Computed values

PBEsol predicts that TlLaTa₂O₇ (P4/mmm, No. 123) has a volume of 15.1 Å³/atom.

LAK predicts that WMo2N3 (P63/mmc) (at 2.5 GPa) has a density of states within about 0.4 eV of the Fermi level of 0.443 states/eV per atom.

PBEsol gives HfSiC₂ (P3m1, No. 156) a volume of 13.0 Å³/atom.

r2SCAN+D3(BJ)-ATM predicts that Al₃AsSb₂ (P3m1, No. 156) (remark: doubtful) has a mean electronic relative permittivity of 9.544 and a long-wavelength refractive index (mean over directions) of 3.089.

r²SCAN predicts that ZrTa4C5 (C2/m) (+0.8% biaxial strain in the (001) plane) has a longest distance from Zr to its first shell of neighbours of 2.318 Å and a strain normal to the (001) plane of -0.400 %.

PBE+D3(BJ) gives paraguanajuatite (Bi₂Se₃) a lattice constant a of 4.142 Å, a lattice constant c of 28.39 Å, a density of 7.733 g/cm³ and a mean distance to the nearest neighbour of 2.904 Å. In the lab, it shows a = 4.14, c = 28.7 Å (tetradymite, 298 K) and a density of 7.5 g/cm³ (hexagonal, 298 K).

PBEsol+D3(BJ) predicts that SbBr₄ (Cmmm, No. 65) (remark: doubtful) has a density of states within about 0.4 eV of the Fermi level of 0.251 states/eV per atom.

MACE-MPA-0 (machine-learned potential) predicts that BaSnTi₂O₆ (Pmm2, No. 25) (remark: doubtful: it relaxed to a cell whose proportions differ from the given one's by over 8%) has a bulk modulus of 55 GPa.

PBE predicts that Al₂PAs (R3m, No. 160) has a formation energy of -0.55 eV/atom.

PBE predicts that Na₃SeS₂ (P4/mmm, No. 123) has a density of states within about 0.2 eV of the Fermi level of 0.313 states/eV per atom.

vdW-DF-cx predicts that GeSnO2 (P4mm) has an elastic constant C33 of 38.77 GPa, an elastic constant C44 of 25.01 GPa and a Poisson's ratio (Hill average) of 0.276.

PBE gives MnFe3PdNi3 (P4mm) (+0.5% uniaxial strain along [110]) a mean transverse strain of -0.182 %.

PBEsol predicts that Cr3TiSi4 (R3) (on the lattice of Cr3MnSi4) has a density of states within about 0.2 eV of the Fermi level of 0.667 states/eV per atom.

PBEsol predicts that Ta₃V₇Ge₆ (P6̄2m, No. 189) (+3% (101̄0) biaxial strain) has a lattice constant c of 5.075 Å, a density of 9.255 g/cm³, a mean distance to the nearest neighbour of 2.524 Å, a shortest distance from Ta to its first shell of neighbours of 2.570 Å, a longest distance from Ta to its first shell of neighbours of 3.321 Å and a strain normal to the (10-10) plane of -1.841 %.

PBE gives B2 MnRh a volume of 14.1 Å³/atom. In experiments on it, the volume is 14.20 Å³/atom (diffraction).

HSE06 gives TiMoS₂Se₂ (Pm, No. 6) a calculated band gap of 0.00 eV.